Computed values

Q: What does DFT (PBE) give for In2GaAlO6 (Cm) (remark: doubtful: it includes the strain energy of another functional's geometry)?
A: The Ga3AlO6–In3AlO6 mixing energy (Cm endmembers as reference) is 16.25 meV per atom.

Task: estimate the PBE+D4 result for monoclinic La2C2IBr (#8) (remark: doubtful: it includes the strain energy of another functional's geometry).
Answer: formation enthalpy -1.20 eV atom⁻¹

Q: What does PBE+D3 give for orthorhombic BaSrF2Cl2 (#74)?
A: The mean atomic volume is 22.0 Å³ per atom.

Q: What does r2SCAN+rVV10 give for tetragonal lanthanum oxyiodide (LaOI) (#129)?
A: The mean atomic volume is 26.3 Å³ per atom.
As measured, it has a volume of 26.12 Å³/atom (diffraction).

Q: What does PET-OMat-S (machine-learned potential) give for monoclinic RuNiSi4 (#12)?
A: The G_VRH is 55.49 GPa and the isotropic Young's modulus in the Voigt–Reuss–Hill (VRH) scheme is 149.0 GPa.

Q: What does HSE06@PBE give for the (010) surface of fergusonite LaNbO4 (C2/c) (11.4 Å film)?
A: The computed band gap Eg is 5.68 eV.
Experimentally, bulk LaNbO4 (monoclinic fergusonite, C2/c) has a band gap of 4.35 eV (powder, UV-vis diffuse reflectance).

Q: What does PBEsol+D3(BJ) give for the (100) surface of GeSiO4 (Cmmm) (12.3 Å film) (remark: doubtful: it includes the strain energy of another functional's geometry)?
A: The surface energy per unit area is 1.72 J/m².

Task: estimate the rSCAN result for the (001) surface of rock-salt MgSe (Fm-3m) (16.3 Å film).
Answer: CBM depth below vacuum 3.11 eV

Q: What does DFT (r2SCAN) give for the (110) surface of zinc-blende GaP (F-43m) (15.6 Å film)?
A: The CBM depth below vacuum is 4.14 eV.
In the lab, the (110) surface of GaP (F-43m) shows an electron affinity of 3.74 eV ((110) face, photoemission ionisation energy less the band gap).

Q: What does PET-OMat-S (machine-learned potential) give for a neutral Zn vacancy (next to 3 S and 1 Te) in Zn2STe (P3m1) (36-atom cell, from the pure elements)?
A: The ΔEf is 1.76 eV.

Q: What does DFT-LDA give for a nanosheet of rhombohedral CrPI (#160) (2 layers)?
A: The electronic density of states near the Fermi level (within about 0.2 eV) is 0.607 states/eV per atom, the spin polarization P close to the Fermi level is 97.60 % and the maximum site-projected spin moment is 2.699 Bohr magnetons.

Q: What does r2SCAN+D4 give for a nanosheet of monoclinic BiSbTe3 (#8) (2 layers)?
A: The CBM depth below vacuum is 4.29 eV.

Q: What does DFT (PBE) give for a (11-20) slab of rhombohedral Ga2NP (#160) (7.1 Å film)?
A: The mean NN distance is 2.030 Å, the slab thickness d between the centres of the outermost atoms is 6.390 Å and the shortest interatomic distance d_min is 1.894 Å.

Q: What does DFT (PBE) give for a H(i)^× center in trigonal ScAl2N3 (#164) (36-atom cell, from the pure elements)?
A: The ΔEf is 1.86 eV.

Q: What does DFT (PBEsol) give for a Fe(Ti) center (site 1 of 2) in rhombohedral BST50 (BaSrTi2O6) (#160) (1 in 6)?
A: The total spin magnetic moment of the cell is 2.001 Bohr magnetons and the maximum site-projected spin moment is 1.662 Bohr magnetons.

Q: What does PET-OMAD-S (machine-learned potential) give for ScInAlN3 (Imm2)?
A: The mean atomic volume is 10.7 Å³ per atom.

Task: estimate the rigid-ion Morse (force field) result for anatase titanium dioxide.
Answer: G_VRH 80.16 GPa, isotropic Young's modulus in the Voigt–Reuss–Hill (VRH) scheme 210.7 GPa, elastic stiffness c11 347.5 GPa, elastic stiffness c12 148.9 GPa, elastic stiffness c13 140.2 GPa and elastic stiffness c33 210.2 GPa
In experiments on TiO2 (phase not stated), the shear modulus is 112 GPa. In experiments on TiO2 (rutile, P42/mnm), the Young's modulus is 290 GPa.

Task: estimate the DFT (PBE) result for a (001) slab of rock-salt scandium nitride (#225) (13.6 Å film).
Answer: WF 3.56 eV

Task: estimate the DFT (PBEsol) result for the (100) surface of Nb2WRuN3 (Imm2) (4.2 Å film).
Answer: electronic density of states near the Fermi level (within about 0.2 eV) 0.708 states/eV per atom

Q: What does DFT (PBE) give for a nanosheet of CrMn2O6?
A: The lattice parameter along the a axis is 5.020 Å and the thickness t measured between outermost atomic centres is 1.909 Å.

Task: estimate the SevenNet-l3i5 (machine-learned potential) result for monoclinic MgCd2Zn2HgO6 (#8).
Answer: G_VRH 24.95 GPa, isotropic Young's modulus in the Voigt–Reuss–Hill (VRH) scheme 69.20 GPa, maximum zone-centre phonon frequency ω_max of the modelled cell 506.3 1/cm, MgCd2Zn3O6–MgCd2Hg3O6 mixing energy (Cm endmembers as reference) 2.422 meV per atom, Hill-averaged Poisson ratio 0.387 and isotropic aggregate VP 4.616 km s⁻¹

Q: What does DFT (PBEsol) give for a (11-20) slab of trigonal HfMoCN (#156) (5.9 Å film)?
A: The computed band gap Eg is 0.00 eV.

Q: What does DFT (PBEsol) give for a V(Ti)^× center in hexagonal TiWBSe (#187) (32-atom cell, from the pure elements)?
A: The ΔEf is 4.19 eV.

Q: What does optB88-vdW give for GeSi3C3Sn (P3m1) (remark: doubtful: it includes the strain energy of another functional's geometry)?
A: The formation enthalpy is 0.46 eV atom⁻¹.